[DFT (PBEsol)] CdZn4S5 (R3m, no. 160), (11-20) surface, 5.8 Å film: mean NN distance = 2.289 Å, geometric slab thickness excluding atomic radii = 4.445 Å, smallest interatomic separation = 2.241 Å
[DFT (r2SCAN)] NbTa3O8 (P4/mmm, no. 123), In replacing Nb, 1 in 4: D(E) averaged from about 0.4 eV below to about 0.4 eV above EF = 0.312 states/eV per atom
[r²SCAN+rVV10] Pt4SSe7 (Pm, no. 6), As replacing Se (site 5 of 5), 14.3% As: D(E) averaged from about 0.4 eV below to about 0.4 eV above EF = 0.201 states/eV per atom
[r²SCAN+rVV10] C (carbon) (R-3m, no. 166), 2D slab, 1 layer: mean NN distance = 1.419 Å, thickness d from the bottommost to the topmost atom = 0.000 Å, unit cell dimension a = 2.457 Å
[DFT-LDA] Rb2KF3 (C2/c, no. 15): electron effective mass = 0.48 m_0
[revPBE] L10 NiFe (P4/mmm): D(E) averaged from about 0.2 eV below to about 0.2 eV above EF = 0.624 states/eV per atom, mean carrier speed at the Fermi energy = 4.769 10⁵ m/s, spin polarization near the Fermi level = -45.27 %, maximum site-projected spin moment = 2.669 μ_B [experiment: NiFe (alloy, Fm-3m): ordered moment = 2.6 μB (for Fe, neutron diffuse scattering)]
[DFT (r2SCAN)] In2CO (R3m, no. 160), (11-20) surface, 7.4 Å film (remark: doubtful: it includes the strain energy of another functional's geometry): E_surf = 1.02 J m-2
[hybrid DFT (HSE06)] baddeleyite-type hafnium oxide, neutral O self-interstitial, 24-atom cell: calculated max. energy gap near EF = 5.668 eV, calculated occupied-unoccupied gap = 5.668 eV [experiment: undoped HfO2 (monoclinic, P21/c): band gap = 5.7 eV]
[SCAN] phenacite-type germanium nitride, (0001) surface, 7.8 Å film: electron affinity χ = 5.29 eV
[DFT-LDA] LaRu3B2 (P6/mmm): D(E) averaged from about 0.4 eV below to about 0.4 eV above EF = 0.734 states/eV per atom
[DFT (PBE)] Li8Ge2SO7 (Pm, no. 6): ⟨ε∞⟩ = 3.219, static refractive index n(0) averaged over directions = 1.794
[DFT-LDA] Ga2Al2PAs3 (P3m1, no. 156): calculated max. energy gap near EF = 0.753 eV, calculated occupied-unoccupied gap = 0.753 eV
[rev-vdW-DF2] TaMo3S8 (P-6m2), As substituting for S (site 1 of 4), 1 in 24: D(E) averaged from about 0.4 eV below to about 0.4 eV above EF = 0.202 states/eV per atom
[DFT (PBEsol)] SnGe2Si9 (Cm, no. 8) (remark: doubtful: the gap is so narrow that the bands may be inverted): direction-averaged hole mass mh (harmonic mean) = 0.191 m_0
[DFT (PBEsol)] MnB2 (P6/mmm), Mo substituting for Mn, 1 in 8 (remark: doubtful): substitution energy E_sub = 0.53 eV
[DFT (PBE)] trigonal tellurium, (0001) surface, 10.0 Å film: E_surf = 0.33 J m-2
[r²SCAN+rVV10] Ti5Se4 (I4/m, no. 87), neutral Se self-interstitial, 27-atom cell, Ti-rich (remark: doubtful: it includes the strain energy of another functional's geometry): defect formation enthalpy ΔHf = 5.47 eV
[DFT-LDA] Ge5SiP6 (Cm) (remark: doubtful: the gap is so narrow that the bands may be inverted): electron effective mass = 0.27 m_0
[PET-OMat-S (machine-learned potential)] In3YN4 (P21/m, no. 11): heat of formation = -0.27 eV per atom
[DFT (PBEsol)] TaMnGe4 (C2/m, no. 12), (100) surface, 12.4 Å film: E_surf = 1.19 J m-2
[DFT (PBEsol)] diamond cubic tin, (110) surface, 9.2 Å film, hydrogen-capped: electron affinity χ = 3.93 eV
[MACE-MPA-0 (machine-learned potential)] MnZnTe2 (P-3m1, no. 164): heat of formation = -0.17 eV per atom
[PET-OMat-S (machine-learned potential)] Fe2TaVO8 (Amm2): shear modulus (VRH average) = 44.32 GPa, VRH Young's modulus = 112.2 GPa, highest Γ-point phonon frequency of the simulation cell = 910.5 1/cm, mixing energy relative to FeVO4 and FeTaO4 in the Cmcm structure = 6.267 meV atom⁻¹, Poisson's ratio (Voigt–Reuss–Hill average) = 0.266, polycrystalline longitudinal elastic wave velocity vl = 5.256 km s⁻¹
[DFT (PBEsol)] TiPt3Si3Ge (Pm, no. 6): average distance between Pt and its 10 nearest neighbours = 2.697 Å